DFT results

BaMn2P2 (I4/mmm, #139) | vdW-DF3-opt2 | C33: 122 GPa | C44: 55.2 GPa | C66: 83.4 GPa
CuInTe2 (I-42d) | rev-vdW-DF2 | C33: 60.6 GPa | C44: 25.7 GPa | C66: 26.4 GPa
AlSb (F-43m) | HSE06+D3 | C33: 92.5 GPa | C44: 43.5 GPa | C66: 43.5 GPa [measured: C44 = 41.55 GPa (sphalerite, 300 K, ultrasonic wave propagation)]
permingeatite (Cu3SbSe4) | vdW-DF2 | C33: 59.2 GPa | C44: 20.9 GPa | C66: 19.2 GPa
chalcopyrite ZnGeAs2 | vdW-DF-cx | C33: 101 GPa | C44: 51.3 GPa | C66: 50.4 GPa
C16 Zr2Ni | RPBE | C33: 148 GPa | C44: 21.2 GPa | C66: 6.5 GPa [measured: C33 = 144.8 GPa (single crystal, 293 K), C44 = 23.99 GPa (single crystal, 293 K), C66 = 9.66 GPa (single crystal, 293 K)]
corundum-type V2O3 (R-3c) | rVV10 | C33: 333 GPa | C44: 126 GPa | C66: 82.3 GPa [measured: C33 = 336 GPa (high-temperature metallic phase, 273 K), C44 = 80 GPa (high-temperature metallic phase, 273 K)]
rhombohedral Sb (R-3m) | BEEF-vdW | C33: 18.3 GPa | C44: 18.3 GPa | C66: 25.5 GPa [measured: C33 = 42.7 GPa (single crystal, 293 K, ultrasonic), C44 = 39.5 GPa (α-As type), C66 = 34.2 GPa (single crystal, 298 K)]
YCu2 (Imma) | revPBE+D3 | C33: 138 GPa | C44: 19.2 GPa | C66: 20.1 GPa
geikielite (MgTiO3) (R-3) | PBEsol | C33: 267 GPa | C44: 80.1 GPa | C66: 92.8 GPa
ZnO | revPBE+D3 | C33: 200 GPa | C44: 32.7 GPa | C66: 35.3 GPa [measured: C33 = 210.9 GPa (single crystal), C44 = 42.5 GPa (at room temperature, on a single crystal), C66 = 44.29 GPa (wurtzite)]
hexagonal close-packed Lu | optB86b-vdW | C33: 102 GPa | C44: 33.0 GPa | C66: 34.1 GPa [measured: C33 = 83.35 GPa (hcp, single crystal, 77.2 K), C44 = 26.79 GPa (single crystal, ultrasonic), C66 = 27.1 GPa (hcp, single crystal, 300.1 K)]
olivine-type BeAl2O4 | r2SCAN+D3 | C33: 541 GPa | C44: 152 GPa | C66: 153 GPa
PbAlO(BO3) (Pnma) | RPBE | C33: 110 GPa | C44: 65.3 GPa | C66: 47.2 GPa
diopside (CaMgSi2O6) | optB86b-vdW | C33: 261 GPa | C44: 78.7 GPa | C66: 75.2 GPa
IrAs3 (Im-3) | rVV10 | C33: 231 GPa | C44: 73.7 GPa | C66: 73.7 GPa